Calculated properties

Formula; Space group; System; Method; Remark; Result; measured
FeCoNi; I4mm; -; DFT (r2SCAN); doubtful: it includes the strain energy of another functional's geometry; formation energy from the elements -0.06 eV per atom; -
Cu3PdN; Pm-3m; +3% biaxial strain in the (110) plane; WC; doubtful; average in-plane stress (tensile positive) 7.661 GPa; -
antifluorite dirubidium selenide; Fm-3m; -; PBE+D3(BJ); -; cell volume per atom 42.9 Å³/atom; volume 42.97 Å³/atom (diffraction)
Sn2HfRuO6; P4/mmm; at 8 GPa; DFT (PBEsol); -; net magnetic moment μ 0.09 μ_B/atom; -
cubic Co-Cr-Ga compound Co2CrGa; Fm-3m; -; DFT (PBEsol); -; cell volume per atom 11.2 Å³/atom; volume 12.23 Å³/atom (diffraction)
hexagonal lithium magnesium oxide Li6MgO4; P63mc; -; DFT (PBEsol); doubtful: it includes the strain energy of another functional's geometry; formation energy from the elements -1.91 eV per atom; -
triclinic CdZnNbVO7; P1; biaxially strained by -3% in the (001) plane, cell otherwise fixed; r2SCAN+rVV10; -; direction-averaged hole mass mh (harmonic mean) 2.698 mₑ; -
tetragonal barium iron sulfide BaFe2S4; I4/m; uniaxial ε_[001] = -1.5%, ε⊥ = 0; LAK; -; calculated band-gap energy 0.00 eV; -
BiSbS3; -; sheet, +1.5% biaxial strain in its plane; PBEsol+D3(BJ); doubtful; direction-averaged hole mass mh (harmonic mean) 0.984 mₑ; -
Zr3Si3N8; R3; -4.5% biaxial strain in the (0001) plane; DFT (PBEsol); -; "direction-averaged hole mass mh (harmonic mean) 2.017 mₑ; E(ε) − E(0) 56.09 meV/atom; average in-plane stress (tensile positive) -18.09 GPa"; -
orthorhombic palladium gallium antimonide Pd2GaSb; Pmn21; -; MS2; doubtful: it includes the strain energy of another functional's geometry; formation energy from the elements -0.58 eV per atom; -
monoclinic tantalum niobium vanadium oxide TaNb2VO10; Pm; uniaxial ε_[100] = +1.5%, ε⊥ = 0; r2SCAN+D3(BJ); -; "E(ε) − E(0) 1.353 meV/atom; uniaxial stress σ (positive in tension) 2.911 GPa"; -
rhombohedral ordered CdS0.5Se0.5; R3m; biaxially strained by +1.5% in the (0001) plane, cell otherwise fixed; HSE06@PBE; -; calculated minimum vertical band gap 1.476 eV; -
orthorhombic sodium zinc selenide Na2ZnSe2; Ibam; -; HSE06@PBE; -; calculated band-gap energy 2.67 eV; band gap 2.9 eV (powder, diffuse reflectance)
Mg3Sb2; P-3m1; -0.5% biaxial strain in the (11-20) plane; DFT (r2SCAN); -; cell volume per atom 26.0 Å³/atom; unstrained Mg3Sb2 (P-3m1): volume 26.18 Å³/atom (diffraction)
BiSbTe3; Cm; -; PBEsol+D3(BJ); doubtful: it includes the strain energy of another functional's geometry; formation energy from the elements -0.09 eV per atom; -